DFT results

formula; symmetry; case; method; remark; result; observed
Na3VO3S; R3c; Cl replacing S (Cl_S), substituted fraction x = 1/4; AM05; -; "calculated widest band gap in the vicinity of the Fermi level 3.021 eV; calculated HOMO-LUMO gap 0.000 eV"; -
InGaN2; Amm2; neutral Ga vacancy (site 2 of 2), 32-atom cell; HSE06; -; "calculated widest band gap in the vicinity of the Fermi level 0.804 eV; calculated HOMO-LUMO gap 0.804 eV; total magnetization of the cell 3 μ_B; maximum local spin moment 0.749 μ_B"; In0.5Ga0.5N (alloy, wurtzite, P63mc): band gap 1.75 eV (film, 295 K, optical absorption)
NaAg3S2; Fd-3m; neutral Ag-on-Na antisite (AgNa), calculated in a cell of 24 atoms; rev-vdW-DF2; -; "calculated widest band gap in the vicinity of the Fermi level 0.300 eV; calculated HOMO-LUMO gap 0.300 eV"; -
scheelite-type SrMoO4; I41/a; Al substituting for Mo, 1 in 4; revPBE0; -; "calculated widest band gap in the vicinity of the Fermi level 2.189 eV; calculated HOMO-LUMO gap 1.739 eV; total magnetization of the cell 3 μ_B; maximum local spin moment 0.607 μ_B"; -
TaO2F; Ima2; vanadium replacing Ta, substituted fraction x = 1/8; HSE06; -; "calculated widest band gap in the vicinity of the Fermi level 3.514 eV; calculated HOMO-LUMO gap 3.514 eV"; undoped TaO2F (perovskite-type with empty A site, Pm-3m): band gap 4.1 eV (powder, diffuse reflectance)
Mo2SSe2Te; P3m1; Cl replacing Se (ClSe) (site 1 of 2), 12.5% Cl doping; HSE06; -; "calculated widest band gap in the vicinity of the Fermi level 0.464 eV; calculated HOMO-LUMO gap 0.000 eV"; -
Tl2Cr2PbO8; R-3m; neutral Cr monovacancy (VCr), calculated in a cell of 26 atoms; DD-RSH-CAM; -; "calculated widest band gap in the vicinity of the Fermi level 3.380 eV; calculated HOMO-LUMO gap 3.380 eV"; -
Ga8Te4Se3S; P1; neutral Se vacancy (site 3 of 3), 32-atom cell; PBE0; -; "calculated widest band gap in the vicinity of the Fermi level 1.617 eV; calculated HOMO-LUMO gap 1.617 eV"; -
Hf3TiS8; R-3m; -; HSE06+D3(BJ); -; "calculated widest band gap in the vicinity of the Fermi level 1.136 eV; calculated HOMO-LUMO gap 1.136 eV"; -
Mg3Hf2TiN6; C2/m; neutral Mg-on-Hf antisite, 36-atom cell; optB88-vdW; -; "calculated widest band gap in the vicinity of the Fermi level 1.217 eV; calculated HOMO-LUMO gap 0.000 eV"; -
Sn2PtSe6; C2/m; P replacing Se (PSe) (next to 1 Pt and 2 Sn), substituted fraction x = 1/18; MS1; -; "calculated widest band gap in the vicinity of the Fermi level 0.351 eV; calculated HOMO-LUMO gap 0.000 eV"; -
Rh2O3(II)-type Al2O3; -; In replacing Al (InAl), substituted fraction x = 1/16; HSE06; -; "calculated widest band gap in the vicinity of the Fermi level 6.698 eV; calculated HOMO-LUMO gap 6.698 eV"; undoped Al2O3 (phase not stated): band gap 8.7 eV (approximate value)
CdNiC2O6; R-3; Pt replacing Ni (PtNi), substituted fraction x = 1/7; DD-r²SCANH; -; "calculated widest band gap in the vicinity of the Fermi level 4.336 eV; calculated HOMO-LUMO gap 4.336 eV; total magnetization of the cell 12 μ_B; maximum local spin moment 1.802 μ_B"; -
KCr3S5; C2/m; -; HSE06; not the ground state; "calculated widest band gap in the vicinity of the Fermi level 1.738 eV; calculated HOMO-LUMO gap 1.738 eV; maximum local spin moment 3.000 μ_B"; -
Li3TaO4; C2/m; neutral Ta monovacancy (VTa), calculated in a cell of 48 atoms; r²SCAN+D3(BJ)-ATM; -; "calculated widest band gap in the vicinity of the Fermi level 1.689 eV; calculated HOMO-LUMO gap 0.000 eV"; undoped Li3TaO4 (alloy, Fm-3m): band gap 4.65 eV
In3Ga5Se5S3; P3m1; -; LDA; -; "calculated widest band gap in the vicinity of the Fermi level 0.584 eV; calculated HOMO-LUMO gap 0.584 eV"; -
Ag2BiAlS4; Pmn2_1; P replacing S (PS) (site 1 of 3), 6.25% P doping; PBEsol; -; "calculated widest band gap in the vicinity of the Fermi level 0.954 eV; calculated HOMO-LUMO gap 0.000 eV"; -
La2Sn2O7 pyrochlore; -; Nb replacing Sn (NbSn), substituted fraction x = 1/8; evGW@r²SCAN; -; "calculated widest band gap in the vicinity of the Fermi level 3.412 eV; calculated HOMO-LUMO gap 1.741 eV"; undoped La2Sn2O7 (cubic, Fd-3m): optical gap 3.93 eV (hydrothermal powder, 13 nm crystallites, from absorption edge, UV-vis diffuse reflectance)
ilmenite-type ZnSnO3; -; Co replacing Zn (CoZn), 7.14% Co doping; SCAN0; -; "calculated widest band gap in the vicinity of the Fermi level 4.020 eV; calculated HOMO-LUMO gap 4.020 eV; total magnetization of the cell 3 μ_B; maximum local spin moment 2.785 μ_B"; undoped ZnSnO3 (R-3): band gap 3.7 eV (powder, optical absorption)
Li8N2Te; I4_1md; -; optPBE-vdW; -; "calculated widest band gap in the vicinity of the Fermi level 2.526 eV; calculated HOMO-LUMO gap 2.526 eV"; -
PbCd3S4; Pm; Br replacing S (BrS) (next to 3 Cd), substituted fraction x = 1/16; r2SCAN; -; "calculated widest band gap in the vicinity of the Fermi level 1.385 eV; calculated HOMO-LUMO gap 0.000 eV"; -
HgZn4Te5; I-4m2; neutral Cu interstitial (Cu_i), calculated in a cell of 30 atoms; r²SCAN+D3(BJ)-ATM; -; "calculated widest band gap in the vicinity of the Fermi level 1.018 eV; calculated HOMO-LUMO gap 0.000 eV"; -
La3O4At; P4/mmm; -; r2SCAN; -; "calculated widest band gap in the vicinity of the Fermi level 3.326 eV; calculated HOMO-LUMO gap 3.326 eV"; -
gahnite (ZnAl2O4); -; Fe replacing Al (FeAl), substituted fraction x = 1/16; RS-DDH; -; "calculated widest band gap in the vicinity of the Fermi level 5.466 eV; calculated HOMO-LUMO gap 5.466 eV; total magnetization of the cell 5 μ_B; maximum local spin moment 4.196 μ_B"; -